Simulation summary

FeSe in P63/mmc was studied in DFT-PBEsol, where its V/N equals 14.8 A^3/atom. When FeSe (P63/mmc) is measured, the volume is 17.02 Å³/atom (diffraction).
InGa4P3Bi2 in R3m was studied in MACE-MPA-0 (machine-learned potential), where its V/N equals 26.5 A^3/atom.
Within rVV10, C20H8Se2 in P21/c is found to have a V/N of 10.8 A^3/atom.
Within r2SCAN+rVV10, Sr3Pt in P6322 is found to have a V/N of 41.7 A^3/atom.
Within MACE-MPA-0+D3(BJ) (machine-learned potential), PbUBa2O6 in Fm-3m is found to have a V/N of 18.4 A^3/atom.
AlFeRu2 in Fm-3m (under biaxial strain of +1.6% in the (110) plane) was studied in DFT-PBEsol (remark: not the ground state), where its V/N equals 13.1 A^3/atom.
C5H13N3O3 in P-1 (under biaxial strain of -1% in the (001) plane) was studied in HSE06+D3(BJ), where its V/N equals 8.9 A^3/atom. Experiment gives unstrained C5H13N3O3 (P-1) a volume of 9.02 Å³/atom (120 K, diffraction).
CuY3O6 in P-1 was studied in DFT-PBEsol, where its V/N equals 12.6 A^3/atom.
Within DFT-PBEsol, ordered Hf2Fe2CuRhAl0.5In1.5 in Fmm2 (under biaxial strain of +0.5% in the (001) plane) is found to have a V/N of 15.2 A^3/atom.
PtCo6Ge4 in P3m1 was studied in HSE12 (remark: doubtful), where its V/N equals 13.9 A^3/atom.
Au3Ag5 in P2/m was studied in HSE03, where its V/N equals 17.6 A^3/atom.
Hg3PbTe4 in R3m was studied in DFT-HSE06, where its V/N equals 38.2 A^3/atom.